DFT results

monoclinic MgNbVO2F8 (No. 8), +1.2% uniaxial strain along [100] / r²SCAN+rVV10 / calculated direct band gap 3.140 eV
tetragonal B7NAs6 (No. 119) / mTASK / calculated direct band gap 0.848 eV
SrCu2O2 (I41/amd), +1.6% uniaxial strain along [110], other dimensions held / HSE06 / calculated direct band gap 3.187 eV [experiment: SrCu2O2 (I41/amd): optical gap 3.34 eV (at an unstated temperature, by spectroscopic ellipsometry, on a polycrystal)]
Y2InAlS6 (R3) / r2SCAN / calculated direct band gap 2.415 eV
triclinic sulfur dioxide (No. 1) / mBEEF / calculated direct band gap 3.716 eV
wurtzite cadmium sulfide, +3% uniaxial strain along [0001], other dimensions held / DD-r²SCANH / calculated direct band gap 2.400 eV [experiment: unstrained CdS (wurtzite, P63mc): band gap 2.5 eV]
rock-salt BaO (Fm-3m), at 4 GPa / TPSS / calculated direct band gap 1.908 eV [experiment: BaO (NaCl type, Fm-3m) at ambient pressure: smallest direct gap 3.98 eV (single crystal, 2 K, direct gap at X point)]
orthorhombic ordered In0.75Al0.25As (No. 25) / PBEsol (remark: doubtful: the gap is so narrow that the bands may be crossed or inverted) / calculated direct band gap 0.103 eV
tetragonal Na2Bi2O2SSe (No. 99), -0.75% uniaxial strain along [001] / r2SCAN / calculated direct band gap 1.664 eV
tetragonal NaBaSF (No. 129) / LDA / calculated direct band gap 3.363 eV
trigonal BiGaSeO6 (No. 149), on the lattice of BiGaTeO6 / RS-DDH / calculated direct band gap 3.173 eV
Sr2CdTeO6 (Fm-3m), on the lattice of Ba2CdTeO6 / r2SCAN / calculated direct band gap 1.730 eV [experiment: unstrained Sr2CdTeO6 (P21/c): band gap 3.8 eV (powder, diffuse reflectance)]
tetragonal Y2VPO8 (No. 119) / PBEsol / calculated direct band gap 3.082 eV
Zn3V2O8 (P-1) / HISS / calculated direct band gap 5.226 eV / directionally averaged hole effective mass (harmonic mean) 1.991 m₀ / Voigt–Reuss–Hill shear modulus 33.93 GPa / isotropic Young's modulus in the Voigt–Reuss–Hill (VRH) scheme 88.75 GPa / ν_VRH 0.308 / isotropic aggregate V_P 5.268 km s⁻¹ [experiment: Zn3V2O8 (Cmce): band gap 2.96 eV (powder, UV-vis absorption edge with integrating sphere)]
orthorhombic lithium metagermanate (No. 36) / r2SCAN / calculated direct band gap 4.522 eV [experiment: optical gap 6.0 eV]
rhombohedral BaCaS2O8 (No. 148) / DD-r²SCANH / calculated direct band gap 10.45 eV
diamond (carbon), -1.5% biaxial strain in the (110) plane / HSEsol / calculated direct band gap 6.736 eV [experiment: unstrained C (diamond, Fd-3m): smallest direct gap 7.3 eV (Γ25'v to Γ15c)]
orthorhombic Cs3TaO2S2 (No. 44), at 0.5 GPa / HSE06 / calculated direct band gap 4.205 eV
orthorhombic gallium telluride (No. 42) / vdW-DF-C09 (remark: doubtful: the gap is so narrow that the bands may be crossed or inverted) / calculated direct band gap 0.514 eV [experiment: GaTe (P63/mmc): smallest direct gap 1.45 eV (film, optical transmission)]
trigonal InGa7Se6S2 (No. 156) / HSEsol+SOC / calculated direct band gap 1.657 eV
monoclinic cesium rubidium aluminum sulfide CsRbAl2S4 (No. 5) / HSE06 / calculated direct band gap 4.444 eV
monoclinic cadmium hafnium oxide Cd2HfO4 (No. 12), +2.25% biaxial strain in the (001) plane / HSE06 / calculated direct band gap 3.172 eV / E_strained − E_unstrained 3.642 meV per atom / mean in-plane stress (negative in compression) 1.578 GPa
delafossite silver aluminate (No. 166) / r²SCAN+D4 / calculated direct band gap 3.335 eV
anticotunnite lithium oxide, +1% uniaxial strain along [010], other dimensions held / HISS / calculated direct band gap 8.478 eV